Simulation summary

| crystal | space group | case | theory | remark | result | experimental value |
|---|---|---|---|---|---|---|
| GeSSe | - | two-dimensional structure, ε_biax = +1.5% in plane | DFT (LDA) | - | lowest zone-center optical phonon frequency (negative if imaginary) 136.1 cm^-1 | - |
| NaInS2 | R-3m | +3% biaxial strain in the (0001) plane | HSE06@PBE | - | calculated band-gap energy 2.7 eV | unstrained NaInS2 (R-3m): band gap 2.3 eV |
| ordered AlAs0.4Sb0.6 | R3m | - | PET-OMat-S (machine-learned potential) | - | ΔH_f -0.2 eV atom⁻¹ | - |
| GeSi2O6 | C222 | at 3 GPa | rigid-ion Morse (force field) | - | mean atomic volume 15 A^3/atom | - |
| TiO2 | Pnma | - | DFT (r2SCAN) | - | mean atomic volume 16 A^3/atom | TiO2 (P42/mnm): volume 10.39 Å³/atom (diffraction) |
| Ba2RuSnO6 | Fm-3m | external pressure of 6 GPa | DFT (r2SCAN) | - | net magnetic moment μ 0.2 μB/atom | - |
| ordered Mg0.5Hg0.5S | R3m | - | PET-MAD-S 1.6 (machine-learned potential) | - | elastic constant C44 14.89 GPa; Poisson's ratio (Voigt–Reuss–Hill average) 0.369; polycrystalline longitudinal sound velocity 3.968 km s⁻¹; transverse sound velocity v_t of the polycrystalline aggregate 1.806 km s⁻¹; Debye temperature (elastic) 209.1 K | - |
| ordered Sn0.2Si0.3Ge0.5 | Imm2 | +1.5% uniaxial strain parallel to [010] | DFT (LDA) | - | mean atomic volume 23 A^3/atom | - |
| CaMg2PBi | P3m1 | +3.6% biaxial strain in the (11-20) plane, other dimensions held | DFT-PBEsol | - | lowest zone-center optical phonon frequency (negative if imaginary) 93.13 cm^-1 | - |
| SnSi3O8 | Fmm2 | on the lattice of GeSi3O8 | DFT-PBE | - | average nearest-neighbor distance 1.624 Å; mean Sn-site bond distance (CN = 4) 1.895 Å | - |
| SnBiSbTe4 | - | two-dimensional structure | DFT (r2SCAN) | doubtful | ionization potential 5.2 eV | - |
| TaMoPt2 | Pmm2 | constrained to the WMoPt2 lattice | r2SCAN+SOC | - | near-Fermi-level density of states (DOS, window half-width ≈ 0.2 eV) 0.422 states/eV per atom; average electron speed at the Fermi level 5.554 10⁵ m/s | - |
| Al2O3 | Cmc21 | - | DFT-PBEsol | - | ε(0) 6 | Al2O3 (corundum, R-3c): static permittivity 9.8 (substrate ceramic) |
| 2H-SiC | - | uniaxially strained by -1.5% along [0001], zero transverse strain | WC | without LO-TO splitting | maximum zone-center phonon frequency (no LO-TO splitting) 849 cm^-1 | unstrained SiC (3-layer polytype, F-43m): highest zone-centre phonon 795 cm⁻¹ (Raman) |
| AgCu2Al | Imm2 | -1.6% uniaxial strain along [001] | PET-MAD-S 1.6 (machine-learned potential) | - | mean atomic volume 14 A^3/atom | - |
| NaMgAs | P4/nmm | - | DFT-PBEsol | without LO-TO splitting | maximum zone-center phonon frequency (no LO-TO splitting) 310 cm^-1 | - |
| GaY3N4 | P3m1 | - | vdW-DF-cx | doubtful: it relaxed to a cell whose proportions differ from the given one's by over 8% | ΔH_f -1.5 eV atom⁻¹ | - |
| ordered Sn0.25Ge0.75Se | Pm | biaxial ε_∥ = +3%, (001) plane | GLLB-SC | - | hole effective mass (harmonic mean over directions) 0.574 m0 | - |
| Al6P3As2Sb | C2 | - | GFN1-xTB (tight binding) | - | mean atomic volume 22 A^3/atom | - |
| Ba2ScNbO6 | Pmm2 | -1.2% biaxial strain in the (010) plane | DFT-PBEsol | - | cell parameter a 4.035 Å; lattice parameter b 8.289 Å; unit cell dimension c 4.088 Å; theoretical density 6.176 g/cm³; average nearest-neighbor distance 2.133 Å; longest O–neighbour distance in the first coordination sphere 2.207 Å | - |
| RbInTe2 | I4/mcm | - | DFT-PBE | - | ΔH_f -0.7 eV atom⁻¹ | - |
| InAl2P3 | P3m1 | external pressure of 8 GPa | GW (G₀W₀@LDA) | - | calculated band-gap energy 1.7 eV | - |
| MnNi3Al2 | P4/mmm | - | PET-OMat-S (machine-learned potential) | - | elastic constant C44 109.2 GPa; Poisson's ratio (Voigt–Reuss–Hill average) 0.348 | - |
| PrFeS3 | Pm-3m | - | PET-OMat-S (machine-learned potential) | - | lowest zone-center optical phonon frequency (negative if imaginary) -133.8 cm^-1 | - |